First-principles data

GGA-PBE gives HfZrO4 (P-4m2) (-1.5% biaxial strain in the (001) plane) a V/N of 11.1 Å³/atom.
r²SCAN+D3(BJ)-ATM predicts that In3AlP4 (P-43m) (+2.4% biaxial strain in the (001) plane) has a V/N of 24.5 Å³/atom.
GGA-PBEsol predicts that Cd3HgZnS5 (Cm) has a V/N of 23.6 Å³/atom.
GGA-PBEsol predicts that In$_3$AlN$_4$ (Pm) has a V/N of 14.1 Å³/atom.
GGA-PBEsol predicts that Cu₂MnGaTe₄ (I-4, No. 82) (-1.6% equibiaxial strain in (001)) has a V/N of 26.2 Å³/atom.
PBE+D3(BJ) gives cubic sodium selenoantimonate ((001) in-plane biaxial strain of +1.2%) a V/N of 25.1 Å³/atom. In experiments on unstrained Na3SbSe4 (I-43m), the volume is 26.38 Å³/atom (diffraction).
GGA-PBEsol predicts that wurtzite boron nitride (-1% uniaxial deformation along [11-20]) has a V/N of 5.8 Å³/atom. Measurements on unstrained BN (F-43m) find a volume of 5.91 Å³/atom (diffraction).
PET-OMat-S (machine-learned potential) predicts that TiNb$_2$N$_3$ (I4/mmm) has a V/N of 10.6 Å³/atom.
r²SCAN gives Hf$_2$ZrTi$_2$N$_5$ (Imm2) ((100) in-plane biaxial strain of +1.6%) a V/N of 11.2 Å³/atom.
r²SCAN+D3(BJ)-ATM gives Li$_5$NCl$_2$ (R-3m) (+0.75% uniaxial deformation along [1-100]) a V/N of 13.3 Å³/atom.
CHGNet 0.3.0+D3(BJ) (machine-learned potential) gives W$_3$MoSe$_8$ (Pmm2) ((010) in-plane biaxial strain of +1%) a V/N of 20.2 Å³/atom.
PET-OMat-S (machine-learned potential) predicts that Ti3MoN2 (Imm2) (+3% uniaxial strain along [001]) has a V/N of 12.8 Å³/atom.
GGA-PBEsol predicts that RhAl$_3$ (P-6m2) has a V/N of 15.1 Å³/atom.
PET-OMat-S+D3(BJ) (machine-learned potential) predicts that Y$_6$ScGaN$_8$ (C2/m) (-3% uniaxial deformation along [010]) has a V/N of 13.2 Å³/atom.
GGA-PBEsol gives SrLaScO$_4$ (I4mm) a V/N of 14.3 Å³/atom.
GGA-PBEsol predicts that Sn$_5$Ge$_{11}$ (Pmm2) ((010) in-plane biaxial strain of +1.5%) has a V/N of 26.9 Å³/atom.
rev-vdW-DF2 gives WMoO$_6$ (P2$_1$/m) ((001) in-plane biaxial strain of +1%) a V/N of 12.8 Å³/atom.
GGA-PBEsol predicts that PbHgSSe (R3m) (at 1 GPa) has a V/N of 23.8 Å³/atom.
GFN1-xTB (tight binding) gives copper (I4/mmm) a V/N of 14.1 Å³/atom. In the lab, Cu (Fm-3m) shows a volume of 11.50 Å³/atom (diffraction).
rigid-ion Morse (force field) gives MgZn$_3$O$_4$ (P3m1) ((0001) in-plane biaxial strain of -1%) a V/N of 11.7 Å³/atom.
PET-OMat-S (machine-learned potential) gives Ta$_2$NbGe$_6$ (C222) ((010) in-plane biaxial strain of +2%) a V/N of 16.9 Å³/atom.
GFN1-xTB (tight binding) gives Ga$_3$AlPAs$_3$ (R3m) ((0001) in-plane biaxial strain of +1%) a V/N of 23.3 Å³/atom.
PET-OMAD-S (machine-learned potential) predicts that ZrTiNbN$_3$ (Imm2) (-0.75% uniaxial deformation along [100]) has a V/N of 10.5 Å³/atom.
PBE+U predicts that Ba$_3$RuMn$_2$O$_9$ (Cm) has a V/N of 14.1 Å³/atom.